Calculations on ordered Cs0.5Rb0.5Mg0.5Cd0.5Sb in Pm (superlattice, 2/2 stacking) with GGA-PBEsol (remark: doubtful: the gap is so narrow that the bands may be inverted) yield a hole mass (harmonic mean over directions) of 0.394 m_e.
With GGA-PBEsol, we obtain for Y2ScGaC in P4/mmm a formation energy of -0.6 eV/atom.
Calculations on MoFe3Co in Cm with GGA-PBEsol yield a formation energy of 0.1 eV/atom.
Calculations on hexagonal magnesium diboride with AM05 yield a density of states within about 0.4 eV of the Fermi level of 0.230 states/eV per atom.
Calculations on GdZn2Ge2 in I4/mmm with BEEF-vdW yield a calculated band gap of 0.0 eV.
Calculations on SrFeCoP2 in I-4m2 with r²SCAN yield a volume of 16 Å³/atom.
Calculations on K2Ga2O2TeS in Pmm2 (superlattice, 2/2 stacking) with r²SCAN yield a mean distance from S to its 2 nearest neighbours of 2.320 Å.
Calculations on Na2Cu2BrClI2 in P3m1 (1 + 1 superlattice) with PET-OMat-S (machine-learned potential) yield a volume of 31 Å³/atom.
Calculations on ordered Cs2.5K0.5Sb0.5As0.5 in P-6m2 (superlattice, 1/1 stacking) with r²SCAN yield a density of 3.673 g/cm³, a mean distance to the nearest neighbour of 3.739 Å, a lattice constant a of 6.359 Å, a lattice constant c of 11.62 Å, a mean distance from As to its 11 nearest neighbours of 3.950 Å and a mean distance from Sb to its 11 nearest neighbours of 3.991 Å.
Calculations on PbMgSeTe in P6_3mc with GGA-PBEsol yield a hole mass (harmonic mean over directions) of 0.585 m_e.
Calculations on Ru2CuAl2 in I4mm with r²SCAN+rVV10 yield a density of states within about 0.4 eV of the Fermi level of 0.836 states/eV per atom.
With r²SCAN, we obtain for Hf2CuPd in P2_1/m (superlattice, 2/2 stacking) a mean distance from Pd to its 14 nearest neighbours of 2.993 Å and a mean distance from Cu to its 14 nearest neighbours of 2.953 Å.
Calculations on rutile titanium dioxide in P4_2/mnm with HSEsol yield a median energy of the optical transitions of 6.643 eV.
Calculations on Sc2C3N6 in C2/m with r²SCAN yield an electron effective mass of 0.85 m_e.
In experiments on YAlO3 (Pnma), the refractive index is 1.95. Calculations on cubic perovskite yttrium orthoaluminate with r²SCAN yield an onset of strong absorption (10 per μm) of 5.245 eV, a reflectance at 589 nm of 12.42 %, a refractive index at 589 nm of 2.088, an extinction coefficient at 589 nm of 0.000, a refractive index at 193 nm of 2.694 and an extinction coefficient at 193 nm of 1.275.
Calculations on SrMgCoGa2 in P4/mmm with HSE (remark: doubtful) yield a magnetic moment of 0.2 μB/atom.
Calculations on TiNi2Pt2 in P2/m (superlattice, 1/1 stacking) with r²SCAN yield a formation energy of -0.3 eV/atom.
In experiments on MoNi3 (Pmmn), the volume is 11.90 Å³/atom (diffraction). With OFR2, we obtain for MoNi3 in P4/mmm a volume of 12 Å³/atom.
Calculations on CdPbP2 in I-42d with SG4 yield a formation energy of 0.2 eV/atom.
Calculations on CaPd2SiP in I4mm with HSE (remark: doubtful: it includes the strain energy of another functional's geometry) yield a formation energy of -1.0 eV/atom.
With MACE-MPA-0 (machine-learned potential), we obtain for Ni3Au in C2/m an elastic Debye temperature of 331.5 K.
With HSE, we obtain for BeHgSiGeAs4 in I-4 (superlattice, 1/1 stacking) a density of 5.811 g/cm³, a mean distance to the nearest neighbour of 2.357 Å, a lattice constant a of 5.621 Å, a lattice constant c of 11.04 Å, a mean distance from Si to its 4 nearest neighbours of 2.357 Å and a mean distance from Ge to its 4 nearest neighbours of 2.462 Å.
With HSE12, we obtain for Sc3BiSbTe in P2/c (superlattice, 2/2 stacking) a calculated band gap of 0.0 eV.
Calculations on Y2FeAu in P4/mmm with LDA (VWN) yield a density of states within about 0.4 eV of the Fermi level of 0.859 states/eV per atom.
With PET-OMAD-S (machine-learned potential), we obtain for Y2AuPb in P21/m a formation energy of -0.7 eV/atom.
With HSE, we obtain for ordered Na0.5Li0.5ScS2 in P3m1 (superlattice, 2/2 stacking) an onset of strong absorption (10 per μm) of 3.639 eV, a reflectance at 589 nm of 18.75 %, a refractive index at 589 nm of 2.527, an extinction coefficient at 589 nm of 0.000, a refractive index at 193 nm of 2.161 and an extinction coefficient at 193 nm of 1.746.
With PET-OMat-S (machine-learned potential), we obtain for TaNbCo in P4/nbm (superlattice, 2/2 stacking) a formation energy of -0.2 eV/atom.
Calculations on YLuAg2Te4 in P-3m1 (superlattice, 1/1 stacking) with r²SCAN yield an electron effective mass of 0.55 m_e.
Calculations on IrSeF in P3m1 with rev-vdW-DF2 yield a calculated band gap of 1.0 eV.
Calculations on a two-dimensional crystal of CaMgSbI (bilayer, parallel stacking, I over Ca) with LDA yield an ionization potential of 5.5 eV.
With GGA-PBEsol, we obtain for BaLaNO in R3m a volume of 19 Å³/atom.
Calculations on KBaP in F-43m with PET-OMat-S (machine-learned potential) yield a volume of 38 Å³/atom.